DFT results

Formula; Symmetry; System; expt.; Theory; Remark; Result
Co₂TaB; P2₁/c, monoclinic; -; -; r²SCAN; -; atomic volume 10.7 Å^3/atom
NbCrB; Pnma; -; -; PBEsol+DMFT at 600 K with a fixed double counting; -; "smaller of the magnetic-ion shares of the valence and conduction band edge states in DMFT, taken as 0 when no gap exists or a wide band sets it 0.00 %; DMFT lasting moment m averaged over the Cr sites 0.11 μ_B"
BiInO2; P63/mmc; -; -; r2SCAN+rVV10; -; magnetization M 0.00 μ_B/atom
FeDyC₂; Amm2, orthorhombic; -; -; r²SCAN; 4f moments left out; magnetization M 0.00 μ_B/atom
V₃S₄; C2/m, monoclinic; -; volume = 15.62 Å³/atom (diffraction); r2SCAN+U; -; atomic volume 17.1 Å^3/atom
K₃I₂Br; P3̄m1, trigonal; -; -; diffusion Monte Carlo on cohesion (with LDA's fixed nodes); -; DMC cohesive energy 2.98 eV per atom
CdNdCsTe₃; Cmcm, orthorhombic; -; -; HSE06; 4f levels left out; calculated minimum direct band gap 2.23 eV
InPd₂Ba; Pmmn, orthorhombic; -; -; LDA; -; "D_calc 8.02 g/cc; energy relative to competing phases 30 meV/atom; DOS at EF 0.36 per eV per atom"
C₁₁H₁₅BF₂ (101̄) surface; P1̄, triclinic; -; -; r2SCAN+rVV10; perhaps lowered by a distortion; surface formation energy 0.14 J/m^2
PaLi₃O₄ (100) surface; I4/mmm, tetragonal; -; -; r²SCAN; -; VBM depth below vacuum 4.41 eV
C4H2ON3ClF6; P-1; -; -; r2SCAN+D4; -; crystal lattice energy 98.1 kJ/mol
α-Li₃BO₃ (110) surface; -; -; -; r2SCAN+rVV10; -; surface formation energy 0.84 J/m^2
Ca2GaGeN; P21/m; -; -; r²SCAN; -; "D_calc 3.88 g/cc; energy relative to competing phases 103 meV/atom; E_coh 3.88 eV per atom; DOS at EF 0.17 per eV per atom"
BiGeTe3; R-3; -; -; optB86b-vdW; -; "D_calc 6.59 g/cc; energy relative to competing phases 9 meV/atom"
ZnNiBa₂ (0001) surface; R3m, rhombohedral; NM calculation; -; r²SCAN; -; surface formation energy 0.23 J/m^2
Cu3Ti-type SnCu₃; -; -; -; r²SCAN; -; magnetization M 0.00 μ_B/atom
rock-salt PbTe; Fm-3m; -; volume = 33.36 Å³/atom (120 K, diffraction); r2SCAN, at 300 K with vibrations; -; phonon-corrected volume V at 300 K from the r2SCAN meta-GGA 35.71 Å^3/atom
InNi₅As; P4/mmm, tetragonal; -; -; r²SCAN; -; "D_calc 8.96 g/cc; energy relative to competing phases 2 meV/atom; E_coh 4.25 eV per atom; DOS at EF 0.18 per eV per atom"
RbPO₂F₂; Pnma, orthorhombic; -; -; HSE06; -; calculated energy gap 7.30 eV
Ni₄CaB₄; P4₂/n, tetragonal; -; -; r²SCAN; -; "D_calc 5.65 g/cc; energy relative to competing phases 51 meV/atom; E_coh 5.40 eV per atom; DOS at EF 0.44 per eV per atom"
V₄NbTa₃O₂₀; Pm, monoclinic; -; -; r²SCAN; -; "D_calc 4.18 g/cc; energy relative to competing phases 0 meV/atom; E_coh 6.58 eV per atom"
AlNi₃LiO₅ (151) surface; C2/m, monoclinic; -; -; r²SCAN; -; VBM depth below vacuum 4.73 eV
Mg₂Al₂SiO₉H₄; P2₁, monoclinic; -; Mg2Al2SiO9H4 (amesite, triclinic, P1): density = 2.69 g/cm³ (iron-free variety); derived from the RPA on the volume (on r2SCAN's orbitals); -; density calculated in the random-phase approximation 2.694 g/cc
Rh₃Mg₂Si (213̄1) surface; R3̄m, rhombohedral; -; -; r²SCAN; -; surface formation energy 1.63 J/m^2
VPtO₄; Cmmm, orthorhombic; -; -; r²SCAN; -; "modulus of rigidity 112 GPa; Young's modulus E 295 GPa"
Hg₂MgSe₃; Cmc2₁, orthorhombic; -; -; r2SCAN+U; -; "modulus of rigidity 14 GPa; Young's modulus E 39 GPa"
Cr₃Se₈; R3̄, rhombohedral; -; -; r²SCAN; -; atomic volume 20.9 Å^3/atom
wurtzite-derived Mg₂SbN₃; -; -; -; r²SCAN; -; bulk modulus B0 125 GPa
Te₂O₅ (001) surface; P2₁, monoclinic; -; -; r²SCAN; -; VBM depth below vacuum 7.42 eV
W₂B (101) surface; I4/mcm, tetragonal; -; -; r²SCAN; -; surface formation energy 3.50 J/m^2
antiperovskite RhMn₃N (100) surface; Pm3̄m, cubic; -; -; r²SCAN; -; surface formation energy 1.59 J/m^2
CrTe5; P2/m; -; -; r²SCAN; the magnetic order is undecided; "largest local moment 3.06 μ_B; magnetisation μ0M 0.00 T; magnitude of the spin polarisation P at the Fermi energy 0.00 %; magnetic energy difference ΔE = E_other − EFM (lowest-energy other order) -1 meV per magnetic atom"